Calculated properties

## orthorhombic LaScO3 (space group Pnma)
DFT (PBEsol) results
atomic volume: 13.1 Å^3/atom
observed: volume 13.31 Å³/atom (diffraction)

## C5Nb2TaW3 (space group Cm)
PET-MAD-S 1.6 (machine-learned potential) results
atomic volume: 11.4 Å^3/atom

## rhombohedral indium(III) oxide
DFT-LDA results
atomic volume: 12.6 Å^3/atom
observed: volume 12.61 Å³/atom (diffraction)

## cubic cesium tin trichloride
PET-OMAD-S (machine-learned potential) results
atomic volume: 33.4 Å^3/atom
observed: volume 33.35 Å³/atom (diffraction)

## GeIn2O7Si (space group Cm)
DFT (PBEsol) results
atomic volume: 12.5 Å^3/atom

## ordered In0.1Ga0.7Al0.2As (space group Pm)
PET-OMat-S (machine-learned potential) results
atomic volume: 24.3 Å^3/atom

## HOY (space group P4/nmm)
MACE-MPA-0 (machine-learned potential) results
atomic volume: 12.6 Å^3/atom

## ordered Ca0.5Ba0.5ZrO3 (space group Amm2)
DFT (PBEsol) results
atomic volume: 14.1 Å^3/atom

## orthorhombic magnesium germanium nitride
MACE-MPA-0 (machine-learned potential) results
atomic volume: 12.2 Å^3/atom

## chalcopyrite cadmium tin phosphide
DFT-LDA results
atomic volume: 24.7 Å^3/atom

## AsBa2Bi3Pd4 (space group I4mm)
r2SCAN meta-GGA results
atomic volume: 26.6 Å^3/atom

## ordered Rb0.25Na0.75H (space group Pm-3m)
PET-MAD-S 1.6+D3(BJ) (machine-learned potential) results
atomic volume: 17.7 Å^3/atom

## antimony arsenide (space group R3m)
PET-OMat-S (machine-learned potential) results
atomic volume: 26.5 Å^3/atom
observed: SbAs (R-3m): volume 25.35 Å³/atom (diffraction)

## Ge2O5Zn (space group Cmcm)
SevenNet-l3i5 (machine-learned potential) results
atomic volume: 11.2 Å^3/atom

## beta-silicon carbide
DFT (PBE) results
atomic volume: 10.5 Å^3/atom
observed: volume 10.35 Å³/atom (diffraction)

## CdMg3Zn2Se6 (space group P3m1)
DFT-LDA results
atomic volume: 24.3 Å^3/atom

## full-Heusler MnNi2Sn
DFT (PBE) results
atomic volume: 13.9 Å^3/atom
observed: volume 13.85 Å³/atom (diffraction)

## disilicon dinitride oxide (space group Imm2)
MACE-MPA-0+D3(BJ) (machine-learned potential) results
atomic volume: 12.3 Å^3/atom
observed: Si2N2O (Cmc21): volume 11.81 Å³/atom (diffraction)

## ThCr2Si2-type As2BaPd2
DFT (PBEsol) results
atomic volume: 20.7 Å^3/atom

## Ag3AsO4 (space group P-43n)
SevenNet-0 (machine-learned potential) results
atomic volume: 15.2 Å^3/atom
observed: volume 14.31 Å³/atom (diffraction)

## ordered YGa0.5Al0.5N2 (space group Cm)
r2SCAN meta-GGA results
atomic volume: 14.5 Å^3/atom

## Ba4PbS8Sn3 (space group P1)
PET-OMat-S (machine-learned potential) results
atomic volume: 31.3 Å^3/atom

## BiPt4Sb7 (space group R3)
DFT (PBE) results
atomic volume: 23.8 Å^3/atom

## CHgRu3 (space group R-3m)
SevenNet-0 (machine-learned potential) results
atomic volume: 13.9 Å^3/atom

## tetragonal SRO (space group I4/mcm)
MACE-MPA-0 (machine-learned potential) results
atomic volume: 12.6 Å^3/atom
observed: SrRuO3 (Pnma): volume 12.08 Å³/atom (diffraction)

## N2O12Si6Sr3 (space group P-3)
r2SCAN meta-GGA results
atomic volume: 12.8 Å^3/atom

## CdI2-type tin(IV) selenide
DFT-LDA results
atomic volume: 24.6 Å^3/atom
observed: volume 25.73 Å³/atom (diffraction)

## ordered AlP0.25As0.5Sb0.25 (space group Cmmm)
PET-OMat-S (machine-learned potential) results
atomic volume: 19.3 Å^3/atom

## BaSrHfZrO6 (space group I-4)
DFT (PBE) results
atomic volume: 14.5 Å^3/atom

## 2H-indium(III) arsenide
DFT (PBEsol) results
atomic volume: 28.2 Å^3/atom
observed: InAs (F-43m): volume 27.79 Å³/atom (diffraction)

## HfTiO4 (space group P21/c)
MACE-MPA-0+D3(BJ) (machine-learned potential) results
atomic volume: 11.5 Å^3/atom

## Cd3MnO6Zn2 (space group Cm)
PET-OMat-S (machine-learned potential) results
atomic volume: 14.9 Å^3/atom